DFT results

According to PBEsol+SOC, CoNi4Cu3 (No. 10) has a magnetization M of 0.40 μB/atom.

At the DFT-LDA level, W3TaS2Se4Te2 (No. 156) (remark: doubtful: it includes the strain energy of another functional's geometry) shows an E_f of -0.60 eV atom⁻¹.

At the WC level, RbCuC2 (No. 131) (remark: doubtful) shows a m_h* (harmonic average over directions) of 1.199 m_e.

According to GGA-PBEsol, Ag2CoSnS4 (No. 82) (+1% biaxial strain in the (001) plane, other dimensions held) has a magnetization M of 0.00 μB/atom.

Experimentally, unstrained Hf2Ge (I4/mcm) has a band gap of 0 eV (metallic, no gap). According to vdW-DF3-opt1, Hf2Ge (No. 140) (+1.5% uniaxial strain along [110]) has a calculated band-gap energy of 0.00 eV.

According to N12, Ba2MnZn2As2O2 (No. 139) (spins alternating (101) planes) has a magnetization M of 0.00 μB/atom.

According to GGA-PBEsol, Sc4RhCo2Hg (No. 166) has a near-Fermi-level density of states (DOS, window half-width ≈ 0.2 eV) of 0.639 states/eV per atom, a spin polarisation near the Fermi level of -4.41 % and a max. atomic spin moment m_s of 0.419 μB.

At the HSE level, NaAg3HfTe4 (No. 215) shows an electron band mass of 1.07 m_e.

According to SevenNet-0+D3(BJ) (machine-learned potential), C4H12Br4CuN2 (No. 15) (at 6 GPa) (remark: doubtful: it relaxed to a cell whose proportions differ from the given one's by over 8%) has an atomic volume of 9.6 Å^3/atom.

According to DFT-LDA, CoPt4 (No. 139) has an E_f of -0.04 eV atom⁻¹.

At the DFT-LDA level, CoPt3Al2 (No. 99) shows a near-Fermi-level density of states (DOS, window half-width ≈ 0.2 eV) of 0.675 states/eV per atom.

According to vdW-DF, ruthenium tetroxide (No. 15) (-3% biaxial strain in the (100) plane, other dimensions held) (remark: doubtful) has a m_h* (harmonic average over directions) of 2.241 m_e.